compound  space group  system  experiment  functional  remark  result
C2H6Cd  P2_1/c  at 2 GPa  C2H6Cd (P21/c) at ambient pressure: volume 11.16 Å³/atom (150 K, diffraction)  PET-OMAD-S+D3(BJ) (machine-learned potential)  -  volume per atom 8 A^3/atom
stannous telluride  Pnma  -  SnTe (Fm-3m): volume 31.11 Å³/atom (diffraction)  r²SCAN+rVV10  -  volume per atom 32 A^3/atom
carbon diselenide  Pbcn  -  -  RS-DDH  -  theoretical direct gap Eg,dir 4.180 eV
Cd4SnTe5 (cadmium tin telluride)  R-3m  -  -  SevenNet-l3i5 (machine-learned potential)  without LO-TO splitting  highest phonon wavenumber at q = 0 (without LO–TO splitting) 117 1/cm
Ga2SeS  Cm  -3% uniaxial strain along [100]  -  rev-vdW-DF2  doubtful: it relaxed to a cell whose proportions differ from the given one's by over 8%  energy difference ΔE with respect to the unstrained lattice 3.765 meV per atom; uniaxial stress σ (positive in tension) -1.720 GPa
Cu4InAl  C2/m  -  -  DFT (PBEsol)  -  B0 131 GPa
SbS  C2/m  -  -  HSE06+D3(BJ)  -  theoretical bandgap 0.0 eV
NaAlZr2O6 (sodium aluminum zirconium oxide)  Pmm2  -  -  SevenNet-l3i5+D3(BJ) (machine-learned potential)  -  lowest zone-center optical phonon frequency (negative if imaginary) -197.0 1/cm
Fe2PdAl2B2  Cmmm  -0.8% biaxial strain in the (001) plane  -  DFT (PBEsol)  -  theoretical bandgap 0.0 eV
Sn  P6/mmm  -  Sn (α): band gap 0.0 eV (300 K, direct)  DFT-LDA  -  theoretical bandgap 0.0 eV
La-Ru-Sn compound La3RuSn  Pm-3m  -  -  HSE12s  -  volume per atom 32 A^3/atom
LaYbH2O4  Pm  -0.8% biaxial strain in the (100) plane  -  HSE06 hybrid DFT  4f levels left out  theoretical bandgap 5.4 eV
Ca2PtCuAl4  Amm2  on the lattice of Ba2PtCuAl4  -  SevenNet-l3i5 (machine-learned potential)  -  B0 17 GPa
Cs2AgAuS2 (cesium silver gold sulfide)  P-6m2  -  -  r2SCAN meta-GGA  -  lowest zone-center optical phonon frequency (negative if imaginary) -76.19 1/cm
CoCuIn  I4mm  at 4 GPa  -  optB88-vdW  -  D(E) averaged from about 0.2 eV below to about 0.2 eV above EF 0.665 states/eV per atom; average vF 3.062 10⁵ m/s
Ta5V3N8 (tantalum vanadium nitride)  Amm2  -  -  HSE06 hybrid DFT  -  D(E) averaged from about 0.4 eV below to about 0.4 eV above EF 0.139 states/eV per atom
AlB3N3P  Amm2  -  -  r2SCAN meta-GGA  -  D(E) averaged from about 0.2 eV below to about 0.2 eV above EF 0.151 states/eV per atom
Nb3TiB2Sn2  P3m1  -  -  PBEsol+SOC  -  theoretical bandgap 0.0 eV
Ir2CuAl4  R-3m  +1.5% biaxial strain in the (0001) plane  -  optB88-vdW  -  D(E) averaged from about 0.2 eV below to about 0.2 eV above EF 0.244 states/eV per atom
Zn-Al compound Zn7Al3  C2/m  -  -  r2SCAN meta-GGA  -  formation energy per atom 0.0 eV atom⁻¹
NbW  Cmmm  -  -  mBEEF  -  volume per atom 16 A^3/atom
AlB2N2P  P3m1  -  -  M06-SX  -  theoretical direct gap Eg,dir 2.429 eV
Nb-Fe compound Nb8Fe  Fmmm  at 2 GPa  -  DFT (PBEsol)  -  D(E) averaged from about 0.2 eV below to about 0.2 eV above EF 0.964 states/eV per atom
Ga5AlP4Sb2  Pmm2  -  -  r2SCAN meta-GGA  -  formation energy per atom -0.4 eV atom⁻¹